| crystal | space group | case | theory | volume [Å³/atom] | experimental value |
|---|---|---|---|---|---|
| LaInTe2 | R3m | +2% uniaxial strain along [11-20] | mBEEF | 39 | - |
| Pd8NbHf3 | Immm | - | BEEF-vdW | 17 | - |
| Ga2InZnSr | C2 | - | r²SCAN | 22 | - |
| ZrMoC2 | R3m | - | mBEEF | 12 | - |
| Cd2Ba2O2SeTe | P3m1 | - | GGA-PBEsol | 26 | - |
| Zn5MgS4Se2 | P3m1 | biaxial ε∥ = -1%, (0001) plane | PBEsol+D3(BJ) | 20 | - |
| Ga4InAgS4Se4 | P-42m | - | GGA-PBEsol | 23 | - |
| Ga3Cu2La | P6/mmm | biaxial ε∥ = -1.6%, (10-10) plane | PET-OMat-S (machine-learned potential) | 17 | - |
| AlGeSb | P-3m1 | - | r²SCAN | 28 | - |
| Hf2GeN4 | I-42d | - | r²SCAN | 13 | - |
| Zn2AgV | P4/mmm | - | AM05 | 14 | - |
| ZrAl2O5 | Cmcm | - | r2SCAN+D3(BJ) | 11 | - |
| PdPtNi2 | P4/mmm | - | EAM (force field) | 13 | - |
| TlCsSe | P4/nmm | - | GGA-PBEsol | 37 | - |
| BiSrRb | P4/nmm | - | PET-OMat-S (machine-learned potential) | 49 | - |
| ordered Mg0.5Zn0.5Se0.25S0.75 | C2 | - | GGA-PBEsol | 22 | - |
| WTi5C3 | P3m1 | - | r²SCAN | 13 | - |
| InAsO2 | R-3m | - | GGA-PBEsol | 14 | - |
| InSb3SSe5 | Cm | - | rVV10 | 27 | - |
| cubic trivanadium silicide | - | -2% uniaxial deformation along [110] | r2SCAN+D3(BJ)-ATM | 13 | unstrained V3Si (Pm-3n): volume = 13.15 Å³/atom (diffraction) |
| GaZr2N | C2/m | - | GGA-PBEsol | 16 | - |
| AuNaCs2O | P4/mmm | - | MACE-MPA-0 (machine-learned potential) | 33 | - |
| SnNiF6 | R-3 | - | SevenNet-l3i5 (machine-learned potential) | 14 | volume = 13.18 Å³/atom (diffraction) |
| CsRbAuF6 | Cm | +3% biaxial strain in the (010) plane | GGA-PBEsol | 19 | - |
| PbSiN2 | I-42d | - | r2SCAN+rVV10 | 13 | - |
| Al3Cu2IrY3 | P-62m | - | PET-OMat-S (machine-learned potential) | 19 | - |
| Sc2Te | P-3m1 | - | GGA-PBEsol | 25 | - |
| Ni3CoPd2Pt2 | C2/m | - | r²SCAN | 13 | - |
| Nb4Ti | R-3m | - | HSE06 | 18 | - |
| molybdenum monocarbide | Cmcm | - | HSE06 | 11 | - |
| molybdenum diphosphide | Cmc21 | - | r²SCAN | 15 | - |
| Cd3Hg4Se2Te5 | R3m | - | BEEF-vdW | 36 | - |